{"formula": "TiAu4", "sg": "I4/m", "case": "ε_biax = +2.4% in the (110) plane, all other strains zero", "xc": "mBEEF", "calculated band gap [eV]": 0.00}
{"formula": "CdIn2SiN4", "sg": "I-42m", "case": "at 10 GPa", "xc": "DFT (PBEsol)", "calculated band gap [eV]": 0.66}
{"formula": "Ti2V2CN3", "sg": "Cmmm", "xc": "DFT (r2SCAN)", "calculated band gap [eV]": 0.00}
{"formula": "LaLuY2O6", "sg": "Pm", "case": "-0.5% strain applied along the [100] axis", "xc": "hybrid DFT (HSE06)", "calculated band gap [eV]": 5.43}
{"formula": "AuAlSe2", "sg": "I-42d", "xc": "r2SCAN+D3(BJ)", "calculated band gap [eV]": 0.63}
{"formula": "Cd5S3Te2", "sg": "I-4m2", "xc": "rVV10", "calculated band gap [eV]": 0.18, "observed": "CdS0.6Te0.4 (alloy): optical gap = 1.54 eV (film, direct allowed transition, Tauc plot)"}
{"formula": "NaCoO2", "sg": "P4/nmm", "xc": "PBEsol+DMFT", "remark": "not the ground state", "calculated band gap [eV]": 2.62}
{"formula": "ScInN2", "sg": "R-3m", "case": "+1.6% biaxial strain in the (0001) plane", "xc": "DD-RSH-CAM", "calculated band gap [eV]": 2.97}
{"formula": "MoTeS4", "sg": "P2/m", "case": "ε_biax = +3% in the (100) plane, all other strains zero", "xc": "OFR2", "calculated band gap [eV]": 0.00}
{"formula": "HgSn4S5", "sg": "R-3m", "case": "constrained to the PbSn4S5 lattice", "xc": "hybrid DFT (HSE06)", "remark": "doubtful", "calculated band gap [eV]": 0.34}
{"formula": "ZnIn2SnO6", "sg": "R-3", "xc": "SCAN+rVV10", "calculated band gap [eV]": 1.62}
{"formula": "IrAgTe4", "sg": "P2/m", "case": "at 1 GPa", "xc": "hybrid DFT (HSE06)", "calculated band gap [eV]": 0.00}
{"formula": "Sc2PdAu", "sg": "Fm-3m", "xc": "HSE12s", "calculated band gap [eV]": 0.00}
{"formula": "RbTlBa2Cl6", "sg": "R3", "xc": "WC", "calculated band gap [eV]": 4.70}
{"formula": "Cd6Zn2SSe7", "sg": "P3m1", "case": "+4.5% biaxial strain in the (0001) plane", "xc": "HISS", "calculated band gap [eV]": 1.99}
{"formula": "PbSnTeSe", "sg": "P21/m", "xc": "hybrid DFT (HSE06)", "calculated band gap [eV]": 0.59}
{"formula": "Zr3Nb3N4", "sg": "R32", "case": "constrained to the Zr3Mo3N4 lattice", "xc": "PBEsol+DMFT", "calculated band gap [eV]": 0.00}
{"formula": "SnGe", "sg": "Pmna", "case": "+2% strain applied along the [010] axis", "xc": "MS-B86bl", "calculated band gap [eV]": 0.00}
{"formula": "AlGa3P2As2", "sg": "P3m1", "case": "4 GPa", "xc": "hybrid DFT (HSE06)", "calculated band gap [eV]": 1.74}
{"formula": "B2NP", "sg": "I-42d", "case": "6 GPa", "xc": "DFT (r2SCAN)", "calculated band gap [eV]": 2.70}
{"formula": "Ti3ZnGa3Ge2", "sg": "P-62m", "xc": "hybrid DFT (HSE06)", "calculated band gap [eV]": 0.00}
{"formula": "LiIrS2", "sg": "P-3m1", "xc": "DFT (r2SCAN)", "calculated band gap [eV]": 1.39}
{"formula": "Sr2V2O7", "sg": "C2/m", "case": "constrained to the Ba2V2O7 lattice", "xc": "hybrid DFT (HSE06)", "calculated band gap [eV]": 4.82, "observed": "unstrained Sr2V2O7 (P-1): band gap = 2.97 eV (powder, UV-visible absorption edge)"}
{"formula": "wurtzite CdTe", "case": "+1% equibiaxial strain in (11-20)", "xc": "r2SCANh+SOC", "calculated band gap [eV]": 1.38, "observed": "CdTe (P63mc): band gap = 1.47 eV (film, UV-Vis absorption)"}
{"formula": "K2HOCl", "sg": "P21/m", "case": "+1% uniaxial strain along [001]", "xc": "hybrid DFT (HSE06)", "calculated band gap [eV]": 5.49}
{"formula": "SrNiZnAl2", "sg": "I4mm", "xc": "HSEsol", "calculated band gap [eV]": 0.00}
{"formula": "vacancy-ordered double perovskite Cs2TiBr6", "case": "constrained to the Cs2ZrBr6 lattice", "xc": "DFT (r2SCAN)", "calculated band gap [eV]": 1.88, "observed": "unstrained Cs2TiBr6 (vacancy-ordered double perovskite, cubic, Fm-3m): optical gap = 1.81 eV (powder, optical absorption)"}
{"formula": "Li3YSc2S3Te3", "sg": "P31m", "xc": "HISS", "calculated band gap [eV]": 2.40}
{"formula": "zinc-blende GaN", "sg": "F-43m", "case": "-1% equibiaxial strain in (110)", "xc": "RS-DDH", "calculated band gap [eV]": 3.14, "observed": "unstrained GaN (zincblende, F-43m): band gap = 3.28 eV"}
{"formula": "Mg3Rh2PdIn3", "sg": "P-62m", "xc": "hybrid DFT (HSE06)", "calculated band gap [eV]": 0.00}
{"formula": "K2ZrTaO6", "sg": "Fm-3m", "xc": "hybrid DFT (HSE06)", "calculated band gap [eV]": 0.00}
{"formula": "YInI4", "sg": "C2/m", "xc": "rev-vdW-DF2", "calculated band gap [eV]": 1.12}